AlB$_3$C$_3$ in P2$_1$/c, No. 14 by r²SCAN => atomic volume 9.2 Å3/atom
Ba$_3$O$_4$ in C2/m, No. 12 by r²SCAN => E$_{form}$ -2.46 eV/atom
MnFe2B2 in P4/mbm by r²SCAN => atomic volume 8.9 Å3/atom
AuScTe3 in P21/m by r2SCAN+rVV10 => density ρ 7.15 g/cm^3, energy relative to the most stable decomposition products 109 meV atom⁻¹, E$_{coh}$ per atom 3.76 eV/atom, electronic density of states at the Fermi level N(E$_F$) 0.23 per eV per atom
CaAgCoF6 in Pca21 by r2SCAN+U => atomic volume 12.9 Å3/atom
spinel Al$_2$ZnSe$_4$ by HSE06 => theoretical direct band gap 2.58 eV; vs lab value: Al2ZnSe4 (I-4): band gap 3.52 eV (at 13 K, by optical spectroscopy, on a single crystal)
Mg2IrO4 in C2/m by r²SCAN (remark: the magnetic order is undecided) => largest site-resolved magnetic moment 0.10 μB, net magnetization 0.01 T, spin polarization ratio at the Fermi energy (absolute value) 3 %, min(E$_{non}$-FM) − E$_{FM}$ 0.0 meV per magnetic atom
CuSrAs in P6$_3$/mmc, No. 194 by r2SCAN+U => atomic volume 22.4 Å3/atom